Pd(IO3)2 (Pbca) | PBE+D3 | lattice parameter a: 5.780 Å | b lattice parameter: 6.066 Å | lattice parameter c: 15.239 Å [experiment: a = 5.839, b = 6.037, c = 15.071 Å (293 K, diffraction, on the paper's own axes)]
Nb2CAs MAX phase | DFT-PBE | lattice parameter a: 3.333 Å | lattice parameter c: 12.007 Å [experiment: a = 3.31, c = 11.9 Å (MAX phase)]
thiospinel Rh2CuS4 | MS2 | lattice parameter a: 9.816 Å [experiment: a = 9.88 Å (cuprorhodisite)]
Cs2HgSn3Se8 (P212121) | DFT-PBEsol | lattice parameter a: 7.931 Å | b lattice parameter: 12.562 Å | lattice parameter c: 18.465 Å [experiment: a = 7.92, b = 12.666, c = 18.538 Å (293 K, diffraction, on the paper's own axes)]
δ-AlO2H (Pmn21, #31) | MS2 | lattice parameter a: 2.830 Å | b lattice parameter: 4.259 Å | lattice parameter c: 4.724 Å [experiment: a = 2.832, b = 4.224, c = 4.713 Å (diffraction, on the paper's own axes)]
Ni2ZrSn (Fm-3m) | B3LYP | lattice parameter a: 6.337 Å [experiment: a = 6.276 Å (diffraction)]
AlB2-type HoB2 | MS2 | lattice parameter a: 3.245 Å | lattice parameter c: 3.823 Å [experiment: a = 3.283, c = 3.815 Å (polycrystal, powder X-ray diffraction)]
L21 GaVNi2 | DFT-r2SCAN | lattice parameter a: 5.741 Å [experiment: a = 5.806 Å (diffraction)]
A15 AlMo3 (Pm-3n, #223) | DFT-HSE06 | lattice parameter a: 4.910 Å [experiment: a = 4.95 Å (A15)]
B2 HfCo (Pm-3m) | revPBE | lattice parameter a: 3.190 Å [experiment: a = 3.164 Å (diffraction)]
marcasite-type RuSb2 (Pnnm, #58) | revPBE+D3 | lattice parameter a: 5.941 Å | b lattice parameter: 6.647 Å | lattice parameter c: 3.148 Å [experiment: a = 5.951, b = 6.674, c = 3.179 Å (X-ray diffraction, on the paper's own axes)]
low-temperature GeS2 (Fdd2, #43) | DFT-PBEsol | lattice parameter a: 11.512 Å | b lattice parameter: 22.520 Å | lattice parameter c: 7.301 Å [experiment: a = 11.66, b = 22.34, c = 6.86 Å (diffraction, on the paper's own axes)]
FeBaSi4O10 (P4/ncc, #130) | revPBE | lattice parameter a: 7.630 Å | lattice parameter c: 16.693 Å [experiment: a = 7.516, c = 16.077 Å (diffraction)]
AlHfAu2 (Fm-3m, #225) | DFT-HSE06 | lattice parameter a: 6.582 Å [experiment: a = 6.55 Å (Cu2AlMn type, from two-phase alloy of this nominal composition, X-ray powder diffraction)]
LiH3Se2O6 (Pc, #7) | SCAN | lattice parameter a: 5.433 Å | b lattice parameter: 7.886 Å | lattice parameter c: 7.090 Å | interaxial angle β: 122.70 degrees
SnMgSrSe4 (Fdd2, #43) | BEEF-vdW | lattice parameter a: 22.303 Å | b lattice parameter: 22.443 Å | lattice parameter c: 13.661 Å [experiment: a = 21.76, b = 21.858, c = 13.406 Å (293 K, diffraction, on the paper's own axes)]
CsSCN (Pnma, #62) | revPBE (remark: it relaxed far from the starting structure) | lattice parameter a: 8.605 Å | b lattice parameter: 7.575 Å | lattice parameter c: 9.044 Å [experiment: a = 7.978, b = 6.332, c = 8.332 Å (diffraction, on the paper's own axes)]
orthorhombic Ni2Si | optB88-vdW | lattice parameter a: 5.090 Å | b lattice parameter: 3.722 Å | lattice parameter c: 7.042 Å [experiment: a = 5.007 Å (powder XRD at room temperature, on the paper's own axes)]
Fe4O5 (Cmcm, #63) | B3LYP | lattice parameter a: 2.883 Å | b lattice parameter: 9.923 Å | lattice parameter c: 12.762 Å [experiment: a = 2.893, b = 9.807, c = 12.583 Å (X-ray powder diffraction, on the paper's own axes)]
skutterudite CoP3 | BEEF-vdW | lattice parameter a: 7.743 Å [experiment: a = 7.707 Å (skutterudite, 298 K)]
AlI3 (P21/c, #14) | BEEF-vdW | lattice parameter a: 10.103 Å | b lattice parameter: 6.554 Å | lattice parameter c: 12.698 Å | interaxial angle β: 108.30 degrees
kalininite (Cr2ZnS4) | DFT (LDA) | lattice parameter a: 9.730 Å [experiment: a = 9.982 Å (cubic normal spinel, 17 K, synchrotron X-ray powder diffraction)]
Sn3NaK3Se8 (P4/nbm, #125) | SCAN | lattice parameter a: 8.188 Å | lattice parameter c: 13.733 Å
BiPbO2Cl (Cmcm, #63) | DFT-HSE06 | lattice parameter a: 5.649 Å | b lattice parameter: 12.601 Å | lattice parameter c: 5.582 Å [experiment: a = 5.627, b = 12.425, c = 5.575 Å (diffraction, on the paper's own axes)]